Calculated properties

AlIn₂BNP₃ (space group Cm) by DFT-r2SCAN -> volume 17.9 Å³/atom
potassium scandium zirconium oxide KScZr₂O₆ (space group Imm2) by SevenNet-0 (machine-learned potential) -> min. optical phonon freq. at Γ (imag. as negative) -52.37 1/cm
D022 NbPd3 (space group I4/mmm) by r²SCAN+SOC -> volume 15.3 Å³/atom [experimental value: volume = 14.90 Å³/atom (diffraction)]
Rh₂Co₃Ni intermetallic (space group C2/m), ε_[001] = -1%, uniaxial by HSE12s -> N(E) within ~0.2 eV of EF 0.271 states/eV per atom, spin polarisation in the vicinity of the Fermi level -1.41 %, highest spin moment of any atom 2.556 Bohr magnetons, energy difference ΔE with respect to the unstrained lattice -0.607 meV/atom, uniaxial normal stress (compression negative) 0.644 GPa
Mg₂Si₂PSb₃ (space group C2) by PBEsol+D3(BJ) -> formation energy from the elements -0.04 eV atom⁻¹
FePdPt₂ intermetallic (space group P4/mmm), ε_[110] = -1.5%, uniaxial by EAM (force field) -> volume 13.8 Å³/atom
Ge4SnC3 (space group P3m1) by DFT-HSE06 -> N(E) within ~0.2 eV of EF 0.097 states/eV per atom
Cr2MoVN4 (space group P3m1), +2.4% biaxial strain in the (0001) plane by DFT-r2SCAN (remark: without LO-TO splitting) -> maximum zone-center phonon frequency (no LO-TO splitting) 620 1/cm
SrSnO3 (space group Pm-3m), at 10 GPa by DFT-PBEsol -> min. optical phonon freq. at Γ (imag. as negative) 93.13 1/cm, mean clamped-ion dielectric constant 4.148, mean long-wavelength refractive index 2.037, extraordinary minus ordinary refractive index 0.000
rubidium lithium technetium oxide Rb₂LiTcO₄ (space group I4̄) by MACE-MPA-0 (machine-learned potential) -> volume 17.8 Å³/atom
YAu₅ intermetallic (space group P4/mmm) by optB88-vdW -> formation energy from the elements -0.45 eV atom⁻¹
LaY₂Tl₃S₃TeSe₂ (space group Cm) by DFT-PBEsol -> incompressibility 41 GPa
Nb2Ga (space group I4/mmm) by r²SCAN-L -> theoretical band gap 0.00 eV
AuCu intermetallic (space group Pm3̄m) by DFT-PBEsol -> N(E) within ~0.2 eV of EF 0.288 states/eV per atom, ⟨vF⟩ 12.42 10⁵ m/s, energy per atom referenced to the I41/amd structure -13.36 meV/atom
NbAu₂ intermetallic (space group P6/mmm), at a pressure of 12 GPa by DFT-PBEsol -> min. optical phonon freq. at Γ (imag. as negative) 59.03 1/cm
WC-type molybdenum monophosphide, +3% equibiaxial strain in (112̄0) by HSE03 -> N(E) within ~0.2 eV of EF 0.325 states/eV per atom, ⟨vF⟩ 7.214 10⁵ m/s, energy difference ΔE with respect to the unstrained lattice 40.43 meV/atom, average in-plane normal stress (+ tensile, − compressive) 14.75 GPa
WMo₂STe₄Se (space group Cm) by r²SCAN+rVV10 -> hole eff. mass (directional harmonic avg.) 1.276 m₀, max. Γ phonon freq. (computed cell) 372.2 1/cm, mixing energy relative to WMo₂SSe₅ and WMo₂STe₅ in the Cm structure 7.647 meV/atom
trimagnesium dinitride (space group R3̄c) by DFT-PBEsol -> theoretical band gap 1.24 eV [experimental value: Mg3N2 (Ia-3): band gap = 2.8 eV]
TiNb3S8 (space group C2/m) by DFT-r2SCAN (remark: doubtful: it includes the strain energy of another functional's geometry) -> formation energy from the elements -1.27 eV atom⁻¹
sodium bismuth tetrafluoride (space group I4₁/amd) by HSE12s -> electron effective mass 1.06 m₀
SrTiPt2Ga (space group I-4m2), -1.5% biaxial strain in the (001) plane, other dimensions held by DFT-PBEsol -> min. optical phonon freq. at Γ (imag. as negative) 97.64 1/cm
yttrium silver copper silicide YAgCuSi₂ (space group I4̄m2) by DFT-HSE06 -> volume 17.1 Å³/atom
Hf2VSSe5 (space group P3m1), on the lattice of Hf2SnSSe5 by EV93 -> theoretical band gap 0.00 eV
potassium sodium antimonide KNa₂Sb (space group Fm3̄m) by DFT-PBEsol -> volume 28.2 Å³/atom
orthorhombic VIr, ε_[010] = +2.4%, uniaxial by SG4 -> volume 13.5 Å³/atom [experimental value: unstrained VIr (Cmmm): volume = 13.67 Å³/atom (diffraction)]
MnPt₄ intermetallic (space group I4/m) by SevenNet-l3i5 (machine-learned potential) (remark: not the ground state) -> incompressibility 213 GPa
Ba₂CdCu intermetallic (space group R3m) by DFT-PBEsol -> stiffness matrix element C13 7.97 GPa, stiffness matrix element C33 16.27 GPa, stiffness matrix element C44 5.00 GPa, VRH Poisson's ratio 0.348, polycrystalline longitudinal sound velocity 2.135 km/s, polycrystalline shear wave velocity 1.031 km/s
In₃GaPSb₃ (space group R3m) by DFT-PBEsol (remark: without LO-TO splitting) -> maximum zone-center phonon frequency (no LO-TO splitting) 296 1/cm
strontium bismuth scandium oxide SrBi₂Sc₂O₇ (space group R32) by MS-PBEl -> volume 20.0 Å³/atom
In4NAs2Sb (space group I-4) by DFT-PBEsol -> volume 25.7 Å³/atom
Co₅Ti intermetallic (space group Amm2) by DFT-r2SCAN (remark: doubtful) -> total magnetic moment per atom 1.03 μB per atom
TaPd (space group P4/nmm) by PET-OMAD-S (machine-learned potential) -> stiffness matrix element C44 102.6 GPa, VRH Poisson's ratio 0.376